Calculated properties

Within DFT (PBE), Fe$_{2}$Pt$_{3}$Ni$_{3}$ (Cmmm, no. 65) (under 10 GPa) is found to have a calculated bandgap of 0.0 eV.

Within PET-OMAD-S (machine-learned potential), Mg$_{2}$Hg$_{3}$Zn$_{3}$S$_{8}$ (P3m1, no. 156) is found to have a lowest Γ-point phonon frequency excluding acoustic modes (imaginary reported as negative) of 18.19 cm⁻¹.

Within DFT (r2SCAN), Sn$_{3}$Pb$_{2}$Si (Cm, no. 8) is found to have a formation energy of 0.2 eV/atom.

Li$_{7}$TaO$_{6}$ (R3, no. 146) (+1% biaxial strain parallel to (0001)) was studied in DFT (PBE), where its hole effective mass m$_{h}$* harmonically averaged over directions equals 1.180 m₀, its energy difference ΔE with respect to the unstrained lattice equals 1.006 meV per atom and its direction-averaged in-plane stress σ$_{ip}$ (positive for tension) equals 1.662 GPa.

Rb2MoO4 (C2/m) was studied in DFT (PBEsol), where its V/N equals 20 Å3/atom. As measured, it has a volume of 20.24 Å³/atom (diffraction).

B$_{3}$P$_{2}$N (Cmc2$_{1}$, no. 36) was studied in DFT (PBEsol), where its formation energy equals -0.5 eV/atom.

Within DFT (PBE), AlB2-type scandium diboride is found to have an a of 3.144 Å, a c of 3.528 Å, a crystal density of 3.660 g/cm3, a mean nearest-neighbour (NN) spacing of 2.054 Å, a distance from scandium to the closest atom in its first coordination shell of 2.531 Å and a maximum first-shell Sc–neighbour separation r$_{max}$ of 2.531 Å. In the lab, it shows a = 3.148, c = 3.515 Å (298 K) and a density of 3.67 g/cm³ (hexagonal).

Mg$_{2}$SnGeO$_{6}$ (R3, no. 146) was studied in MACE-MPA-0 (machine-learned potential) (remark: without LO-TO splitting), where its highest phonon wavenumber at q = 0 (without LO–TO splitting) equals 677 cm⁻¹.

Mg$_{3}$AsH$_{3}$ (Pm$\bar{3}$m, no. 221) was studied in PET-OMat-S (machine-learned potential), where its V/N equals 17 Å3/atom.

Sr$_{2}$AgInO$_{4}$ (P4/mmm, no. 123) was studied in SevenNet-0 (machine-learned potential), where its V/N equals 18 Å3/atom.

Within DFT (PBEsol), rutile hafnium(IV) oxide is found to have a B$_{0}$ of 222 GPa. In experiments on HfO2 (PbCl2 type, Pnma), the bulk modulus is 340 GPa.

Within DFT (LDA), Cd$_{2}$SSe (P4/mmm, no. 123) is found to have an elastic stiffness c44 of 31.72 GPa.

Within r2SCAN+D3(BJ), GaB7N8 (Imm2) (at 0.5 GPa) is found to have a V/N of 10 Å3/atom.

GeTiO3 (Pm-3m) was studied in DFT (PBEsol), where its a equals 3.842 Å, its crystal density equals 4.935 g/cm3 and its mean nearest-neighbour (NN) spacing equals 2.080 Å.

Within DFT (PBEsol), L12 ScIn$_{3}$ (ε_[111] = -3.6%, uniaxial) is found to have a lowest Γ-point phonon frequency excluding acoustic modes (imaginary reported as negative) of 89.67 cm⁻¹.

Within DFT (PBEsol), NiAg$_{2}$Al$_{5}$ (Pmm2, no. 25) (-2.4% biaxial strain parallel to (001)) is found to have a maximum first-shell Ag–neighbour separation r$_{max}$ of 2.962 Å and a strain perpendicular to the (001) plane of 4.031 %.

Within rev-vdW-DF2, Mo2Sn3S10 (C2/m) (-2.4% uniaxial strain along [010]) is found to have a V/N of 21 Å3/atom.

Within DFT (PBEsol), Sn$_{3}$Ge$_{5}$Si$_{4}$ (P3m1, no. 156) is found to have a calculated bandgap of 0.0 eV.

Within DFT (PBEsol), TaNbMo$_{2}$ (Pmmm, no. 47) is found to have a lowest Γ-point phonon frequency excluding acoustic modes (imaginary reported as negative) of 156.3 cm⁻¹.

Within DFT (PBE), CdHg$_{2}$ZnTe$_{4}$ (Pmm2, no. 25) is found to have a B$_{0}$ of 36 GPa.

Within DFT (PBEsol), MnNbSn2 (P21) is found to have a crystal density of 8.577 g/cm3, a mean nearest-neighbour (NN) spacing of 2.712 Å, an a of 5.325 Å, a b-axis lattice constant of 5.257 Å, a c of 5.331 Å and a conventional unit cell angle β of 91.49 deg.

calcite-type cadmium(II) carbonate (+3% biaxial strain parallel to (0001)) was studied in DFT (PBEsol), where its strain perpendicular to the (0001) plane equals -4.443 %.

Mn2SbCl (P3m1) was studied in r2SCAN+rVV10 (remark: doubtful: it includes the strain energy of another functional's geometry), where its formation energy equals -0.4 eV/atom.

In$_{3}$Ga$_{3}$P$_{4}$Sb$_{2}$ (P3m1, no. 156) was studied in PET-OMat-S (machine-learned potential), where its V/N equals 27 Å3/atom.

Within PET-MAD-S 1.6 (machine-learned potential), Ta$_{2}$Al$_{3}$C$_{4}$ (P6$_{3}$/mmc, no. 194) (ε_[1$\bar{1}$00] = +2%, uniaxial) is found to have a V/N of 11 Å3/atom.

Within DFT (PBEsol), Bi$_{2}$GaTlO$_{6}$ (P$\bar{6}$m2, no. 187) is found to have a V/N of 15 Å3/atom.

half-Heusler HfPtSn was studied in DFT (r2SCAN), where its ε$_{s}$ equals 19.

Zn$_{4}$PTe$_{2}$Br (Pmm2, no. 25) was studied in PET-MAD-S 1.6 (machine-learned potential) (remark: without LO-TO splitting), where its highest phonon wavenumber at q = 0 (without LO–TO splitting) equals 363 cm⁻¹.

MnP-type nickel monosilicide was studied in PET-OMat-S (machine-learned potential), where its V/N equals 12 Å3/atom. As measured, it has a volume of 12.09 Å³/atom (diffraction).

Within DFT (LDA), HgZnS$_{2}$ (P3m1, no. 156) is found to have a formation energy of -0.5 eV/atom.

Within PET-OMat-S (machine-learned potential), TiWN (Cmmm, no. 65) is found to have a formation energy of -0.7 eV/atom.

CaMgCuO3 (Imm2) (at 12 GPa) was studied in DFT (PBEsol), where its maximum first-shell Cu–neighbour separation r$_{max}$ equals 1.927 Å and its volumetric change equals -7.823 %.